Calculated properties

Formula, Space group, Case, Theory, Remark, Total (electronic + ionic) dielectric constant, expt.
orthorhombic BaO₄Sr, Cmmm, -0.5% isotropic strain within the (100) plane, r²SCAN, doubtful: two programs disagree under PBEsol, 18.4, -
orthorhombic O₄PSb, Cmcm, -, PBEsol, -, 35.6, -
tetragonal Br₅Cs₂ITi, I4mm, +1% isotropic strain within the (110) plane, r²SCAN, -, 7.5, -
orthorhombic Al₂N₃Sc, Imm2, -, r²SCAN, -, 10.0, -
tetragonal PbS₄Sr₃, P4/mmm, -, PBEsol, -, 38.3, -
tetragonal GeLa₂MoO₈, I-4, +2.4% isotropic strain within the (001) plane, r²SCAN, -, 16.8, -
monoclinic Ba₂LaO₆Ta, C2/m, -3% isotropic strain within the (001) plane, PBEsol, -, 31.7, "unstrained Ba(La0.5Ta0.5)O3 (alloy): static permittivity = 37 (ceramic, microwave frequency)"
monoclinic Hf₃N₄, C2/m, -1.5% isotropic strain within the (001) plane, r²SCAN, doubtful, 37.9, "Hf3N4 (amorphous): static permittivity = 30 (film, grown by atomic layer deposition)"
gamma-TeO2, P212121, -3.6% uniaxial strain along [100], r²SCAN, -, 16.2, "unstrained TeO2 (P41212): static permittivity = 23.4 (single crystal, 298 K)"
Fr2S3, Cmc21, -, r²SCAN, -, 7.5, -
orthorhombic InO₃Y, -, -1.6% isotropic strain within the (010) plane, r2SCAN+D3(BJ), -, 21.7, "unstrained InO3Y (P63cm): static permittivity = 10 (295 K, impedance spectroscopy)"
rhombohedral Ag₂Cl₆NaSc, R-3, -, PBEsol, -, 10.0, -
monoclinic H₄K₄SSe₂Te, Cm, -, r²SCAN, -, 6.3, -
tetragonal HgS₅Zn₄, I-4m2, -, PBEsol, doubtful, 11.6, -
hexagonal InRbS₄Y₂, P-6m2, -2% isotropic strain within the (11-20) plane, PBEsol, -, 16.3, -
RbO2Cl, Cmcm, +1% biaxial strain in the (001) plane, r²SCAN, -, 5.6, -